Simulation summary

Calculations on F2 O1 Ti1 (Cc, no. 9) with r2SCAN+rVV10 yield a maximum phonon frequency ω<sub>max</sub> at the Gamma point (no NAC) of 974 cm^-1, a frequency of the most intense Raman mode in the 120–400 cm⁻¹ range of 276 cm^-1, a Raman scattering efficiency of the strongest peak in the 120–400 cm⁻¹ range of 449.0 10⁻⁹ per cm and steradian, a total Raman scattering efficiency in the 120–400 cm⁻¹ range (excluding LO modes) of 1151.8 10⁻⁹ per cm and steradian and an area of the most intense Raman band in the 120–400 cm⁻¹ range as a percentage of the full-spectrum area of 17 %.
Calculations on B2 C2 Y1 (P4/mbm, no. 127) with r²SCAN yield a maximum phonon frequency ω<sub>max</sub> at the Gamma point (no NAC) of 1337 cm^-1, a lowest optical phonon frequency of 156 cm^-1 and an Y vibrational wavenumber (in phase with its own images) of 162 cm^-1.
With r²SCAN, we obtain for K2 Li2 Se4 Zr1 (C222, no. 21) a maximum phonon frequency ω<sub>max</sub> at the Gamma point (no NAC) of 453 cm^-1, a ν (strongest Raman line) of 220 cm^-1, a Raman scattering efficiency of the strongest peak above 50 cm⁻¹ of 443.0 10⁻⁹ per cm and steradian, a combined scattering efficiency of all Raman peaks above 50 cm⁻¹ (longitudinal optical phonons omitted) of 1139.6 10⁻⁹ per cm and steradian and a contribution of the strongest Raman mode to the total peak area above 50 cm⁻¹ (without longitudinal optical modes) of 39 %.
With r2SCAN+rVV10, we obtain for Cl1 F6 Rb1 (R-3, no. 148) a maximum phonon frequency ω<sub>max</sub> at the Gamma point (no NAC) of 573 cm^-1, a frequency of the most intense Raman mode in the 120–400 cm⁻¹ range of 373 cm^-1, a Raman scattering efficiency of the strongest peak in the 120–400 cm⁻¹ range of 323.1 10⁻⁹ per cm and steradian, a total Raman scattering efficiency in the 120–400 cm⁻¹ range (excluding LO modes) of 453.6 10⁻⁹ per cm and steradian and an area of the most intense Raman band in the 120–400 cm⁻¹ range as a percentage of the full-spectrum area of 49 %.
Calculations on F6 H1 Ir1 Na2 (C2/m, no. 12) with r²SCAN yield a maximum phonon frequency ω<sub>max</sub> at the Gamma point (no NAC) of 1372 cm^-1, a position of the strongest IR band of 1181 cm^-1, a relative contribution of the strongest band to the total infrared intensity of 72 %, a maximum IR mode intensity of 5350 km/mol per formula unit and a volume-normalised total infrared band strength of 61.06 km/mol per Å³.
With r2SCAN+rVV10, we obtain for Cl3 Ge1 Rb1 (P2<sub>1</sub>/m, no. 11) a maximum phonon frequency ω<sub>max</sub> at the Gamma point (no NAC) of 327 cm^-1, a frequency of the most intense Raman mode in the 120–400 cm⁻¹ range of 251 cm^-1, a Raman scattering efficiency of the strongest peak in the 120–400 cm⁻¹ range of 399.5 10⁻⁹ per cm and steradian, a total Raman scattering efficiency in the 120–400 cm⁻¹ range (excluding LO modes) of 814.1 10⁻⁹ per cm and steradian and an area of the most intense Raman band in the 120–400 cm⁻¹ range as a percentage of the full-spectrum area of 45 %.
With r²SCAN, we obtain for C3 Th1 (C2/m, no. 12) a maximum phonon frequency ω<sub>max</sub> at the Gamma point (no NAC) of 1690 cm^-1, a lowest optical phonon frequency of 197 cm^-1 and an RMS phonon frequency of 670 cm^-1.
With r²SCAN, we obtain for C8 Cs1 (P6/mmm, no. 191) a maximum phonon frequency ω<sub>max</sub> at the Gamma point (no NAC) of 1457 cm^-1, a lowest optical phonon frequency of 47 cm^-1 and an RMS phonon frequency of 937 cm^-1.
As measured, SiSe2 (Ibam) has a highest zone-centre phonon of 515 cm⁻¹ (bulk chain structure of edge-sharing tetrahedra, Raman). With r2SCAN+rVV10, we obtain for orthorhombic SiSe<sub>2</sub> a maximum phonon frequency ω<sub>max</sub> at the Gamma point (no NAC) of 505 cm^-1, a frequency of the most intense Raman mode in the 120–400 cm⁻¹ range of 244 cm^-1, a Raman scattering efficiency of the strongest peak in the 120–400 cm⁻¹ range of 1778.5 10⁻⁹ per cm and steradian, a total Raman scattering efficiency in the 120–400 cm⁻¹ range (excluding LO modes) of 2188.2 10⁻⁹ per cm and steradian and an area of the most intense Raman band in the 120–400 cm⁻¹ range as a percentage of the full-spectrum area of 52 %.
With r²SCAN, we obtain for Li2 P2 Y1 (I4/mmm, no. 139) a maximum phonon frequency ω<sub>max</sub> at the Gamma point (no NAC) of 468 cm^-1, a lowest optical phonon frequency of 139 cm^-1 and an RMS phonon frequency of 289 cm^-1.
Calculations on F4 O4 Sr3 W1 (P-43m, no. 215) with r²SCAN yield a maximum phonon frequency ω<sub>max</sub> at the Gamma point (no NAC) of 903 cm^-1, a frequency of the most intense Raman mode in the 700–1400 cm⁻¹ range of 903 cm^-1, a Raman scattering efficiency of the strongest peak in the 700–1400 cm⁻¹ range of 71.1 10⁻⁹ per cm and steradian, a total Raman scattering efficiency in the 700–1400 cm⁻¹ range (excluding LO modes) of 84.9 10⁻⁹ per cm and steradian and an area of the most intense Raman band in the 700–1400 cm⁻¹ range as a percentage of the full-spectrum area of 38 %.
With r²SCAN, we obtain for B4 Ho1 Ti1 (P6/mmm, no. 191) a maximum phonon frequency ω<sub>max</sub> at the Gamma point (no NAC) of 800 cm^-1, a lowest optical phonon frequency of 197 cm^-1 and an RMS phonon frequency of 495 cm^-1.
With r²SCAN, we obtain for Ca2 H4 Ru1 (I4/mmm, no. 139) a maximum phonon frequency ω<sub>max</sub> at the Gamma point (no NAC) of 1767 cm^-1, a lowest optical phonon frequency of 168 cm^-1 and a H vibrational wavenumber (in phase with its own images) of 1131 cm^-1.
With r²SCAN, we obtain for perovskite-type RbNbO<sub>3</sub> (Amm2, no. 38) a maximum phonon frequency ω<sub>max</sub> at the Gamma point (no NAC) of 641 cm^-1, a frequency of the most intense Raman mode in the 120–400 cm⁻¹ range of 347 cm^-1, a Raman scattering efficiency of the strongest peak in the 120–400 cm⁻¹ range of 489.0 10⁻⁹ per cm and steradian, a total Raman scattering efficiency in the 120–400 cm⁻¹ range (excluding LO modes) of 1270.9 10⁻⁹ per cm and steradian and an area of the most intense Raman band in the 120–400 cm⁻¹ range as a percentage of the full-spectrum area of 16 %.
Calculations on B6 Th1 (Pm-3m, no. 221) with r²SCAN yield a maximum phonon frequency ω<sub>max</sub> at the Gamma point (no NAC) of 1325 cm^-1, a lowest optical phonon frequency of 180 cm^-1 and an RMS phonon frequency of 678 cm^-1.
With r²SCAN, we obtain for Ni9 P5 Sr1 (P6<sub>3</sub>/mmc, no. 194) a maximum phonon frequency ω<sub>max</sub> at the Gamma point (no NAC) of 495 cm^-1, a lowest optical phonon frequency of 77 cm^-1 and a Sr vibrational wavenumber (in phase with its own images) of 100 cm^-1.
Calculations on Cl6 Li1 Sc1 Tl2 (R-3, no. 148) with r²SCAN yield a maximum phonon frequency ω<sub>max</sub> at the Gamma point (no NAC) of 307 cm^-1.
With r²SCAN, we obtain for O4 Sb1 Ta1 (C2/c, no. 15) a maximum phonon frequency ω<sub>max</sub> at the Gamma point (no NAC) of 938 cm^-1, a frequency of the most intense Raman mode in the 120–400 cm⁻¹ range of 196 cm^-1, a Raman scattering efficiency of the strongest peak in the 120–400 cm⁻¹ range of 476.5 10⁻⁹ per cm and steradian, a total Raman scattering efficiency in the 120–400 cm⁻¹ range (excluding LO modes) of 937.8 10⁻⁹ per cm and steradian and an area of the most intense Raman band in the 120–400 cm⁻¹ range as a percentage of the full-spectrum area of 17 %.
With r²SCAN, we obtain for Cu1 Si1 Y1 (P6<sub>3</sub>/mmc, no. 194) a maximum phonon frequency ω<sub>max</sub> at the Gamma point (no NAC) of 334 cm^-1, a lowest optical phonon frequency of 97 cm^-1 and an RMS phonon frequency of 196 cm^-1.
With r2SCAN+rVV10, we obtain for LiRaF3 (R-3m) a maximum phonon frequency ω<sub>max</sub> at the Gamma point (no NAC) of 539 cm^-1, a position of the strongest IR band of 416 cm^-1, a relative contribution of the strongest band to the total infrared intensity of 33 %, a maximum IR mode intensity of 457 km/mol per formula unit and a volume-normalised total infrared band strength of 20.63 km/mol per Å³.
With r2SCAN+rVV10, we obtain for As2 Mg2 Sr1 (P-3m1, no. 164) a maximum phonon frequency ω<sub>max</sub> at the Gamma point (no NAC) of 276 cm^-1, a Raman scattering efficiency of the strongest peak above 50 cm⁻¹ of 425.1 10⁻⁹ per cm and steradian, a combined scattering efficiency of all Raman peaks above 50 cm⁻¹ (longitudinal optical phonons omitted) of 1057.1 10⁻⁹ per cm and steradian and a fraction of the total integrated Raman intensity in the strongest peak of 40 %.
With r²SCAN, we obtain for ReSi2 (I4/mmm) a maximum phonon frequency ω<sub>max</sub> at the Gamma point (no NAC) of 428 cm^-1, a lowest optical phonon frequency of 245 cm^-1 and an RMS phonon frequency of 266 cm^-1.
When SiS2 (bulk chain structure of edge-sharing tetrahedra, Ibam) is measured, the highest zone-centre phonon is 630 cm⁻¹ (Raman). Calculations on tetragonal SiS<sub>2</sub> with r2SCAN+rVV10 yield a maximum phonon frequency ω<sub>max</sub> at the Gamma point (no NAC) of 550 cm^-1, a frequency of the most intense Raman mode in the 120–400 cm⁻¹ range of 322 cm^-1, a Raman scattering efficiency of the strongest peak in the 120–400 cm⁻¹ range of 973.7 10⁻⁹ per cm and steradian, a total Raman scattering efficiency in the 120–400 cm⁻¹ range (excluding LO modes) of 1455.8 10⁻⁹ per cm and steradian and an area of the most intense Raman band in the 120–400 cm⁻¹ range as a percentage of the full-spectrum area of 65 %.
Calculations on As2 Cs2 Li3 Mg1 (P3m1, no. 156) with r²SCAN yield a maximum phonon frequency ω<sub>max</sub> at the Gamma point (no NAC) of 408 cm^-1, a lowest optical phonon frequency of 23 cm^-1 and a Cs vibrational wavenumber (in phase with its own images) of 39 cm^-1.
Calculations on O4 Sn1 Ti1 (C2/m, no. 12) with r2SCAN+rVV10 yield a maximum phonon frequency ω<sub>max</sub> at the Gamma point (no NAC) of 824 cm^-1, a frequency of the most intense Raman mode in the 120–400 cm⁻¹ range of 314 cm^-1, a Raman scattering efficiency of the strongest peak in the 120–400 cm⁻¹ range of 343.2 10⁻⁹ per cm and steradian, a total Raman scattering efficiency in the 120–400 cm⁻¹ range (excluding LO modes) of 569.1 10⁻⁹ per cm and steradian and an area of the most intense Raman band in the 120–400 cm⁻¹ range as a percentage of the full-spectrum area of 6 %.
With r²SCAN, we obtain for Ca2OsH6 (Fm-3m) a maximum phonon frequency ω<sub>max</sub> at the Gamma point (no NAC) of 1972 cm^-1, a lowest optical phonon frequency of 171 cm^-1 and a H vibrational wavenumber (in phase with its own images) of 1221 cm^-1.
With r²SCAN, we obtain for Al1 In2 La1 Zn1 (I4mm, no. 107) a maximum phonon frequency ω<sub>max</sub> at the Gamma point (no NAC) of 335 cm^-1, a lowest optical phonon frequency of 59 cm^-1 and a La vibrational wavenumber (in phase with its own images) of 80 cm^-1.
Calculations on C1 K1 N1 O1 (R3m, no. 160) with r²SCAN yield a maximum phonon frequency ω<sub>max</sub> at the Gamma point (no NAC) of 2231 cm^-1, a frequency of the most intense Raman mode in the 120–400 cm⁻¹ range of 167 cm^-1, a Raman scattering efficiency of the strongest peak in the 120–400 cm⁻¹ range of 26.5 10⁻⁹ per cm and steradian, a total Raman scattering efficiency in the 120–400 cm⁻¹ range (excluding LO modes) of 28.0 10⁻⁹ per cm and steradian and an area of the most intense Raman band in the 120–400 cm⁻¹ range as a percentage of the full-spectrum area of 10 %.
With r²SCAN, we obtain for SrPd2P2 (I4/mmm) a maximum phonon frequency ω<sub>max</sub> at the Gamma point (no NAC) of 365 cm^-1, a lowest optical phonon frequency of 78 cm^-1 and a Sr vibrational wavenumber (in phase with its own images) of 132 cm^-1.
Calculations on K3 Li2 P4 Th3 (P-3m1, no. 164) with r2SCAN+rVV10 yield a maximum phonon frequency ω<sub>max</sub> at the Gamma point (no NAC) of 440 cm^-1, a lowest optical phonon frequency of 16 cm^-1 and a K vibrational wavenumber (in phase with its own images) of 66 cm^-1.
With r²SCAN, we obtain for SrRh2Bi2 (I4/mmm) a maximum phonon frequency ω<sub>max</sub> at the Gamma point (no NAC) of 170 cm^-1, a lowest optical phonon frequency of 28 cm^-1 and a Sr vibrational wavenumber (in phase with its own images) of 78 cm^-1.
Calculations on AuCu3-type ScIn3 (Pm-3m) with r2SCAN+rVV10 yield a maximum phonon frequency ω<sub>max</sub> at the Gamma point (no NAC) of 198 cm^-1, a lowest optical phonon frequency of 92 cm^-1 and a Sc vibrational wavenumber (in phase with its own images) of 175 cm^-1.